Experiment gives GaAlO3 (alloy, R-3c) a band gap of 6.45 eV (film, XPS energy-loss onset).
Q: What does PBE give for the (11-20) surface of GaAlO3 in R3c (7.3 Å film)?
A: The calculated bandgap is 2.3 eV.

Q: What does HSE06 give for a rhombohedral MgS2(11-20) slab in R-3m, no. 166 (t_film = 7.9 Å)?
A: The calculated bandgap is 2.3 eV.

Task: estimate the HSE06 result for a 2D slab of rhombohedral GeSb2Se2Te2 in R3m, no. 160 (1-layer) (remark: doubtful: the step to a band edge, which was taken from another method's bands, may not hold here).
Answer: calculated bandgap 0.8 eV

Q: What does r2SCAN give for an orthorhombic RuNiSnSi(100) slab in Pmn21, no. 31 (t_film = 3.7 Å)?
A: The calculated bandgap is 0.0 eV.

Experimentally, GaP (F-43m) has a band gap of 2.27 eV (zincblende, 300 K, indirect).
Task: estimate the HSE06 result for zinc-blende GaP.
Answer: calculated bandgap 2.3 eV

Q: What does PBEsol give for a monoclinic Ta5MoC6(100) slab in C2/m, no. 12 (t_film = 4.7 Å)?
A: The calculated bandgap is 0.0 eV.

Measurements on Au (Fm-3m) find a band gap of 0 eV (a metal, no gap).
Q: What does AM05 give for Au in Im-3m?
A: The calculated bandgap is 0.0 eV.

Q: What does LDA give for BiYO2Te in I4mm?
A: The calculated bandgap is 0.9 eV.